With r²SCAN, we obtain for β-RbCuC2 an atomic volume of 24.9 Å³ per atom. Measurements on RbCuC2 (P4/mmm) find a volume of 24.47 Å³/atom (diffraction). Calculations on La1 Lu5 Nb2 O14 (C2/m, monoclinic) with HSE yield an atomic volume of 13.0 Å³ per atom.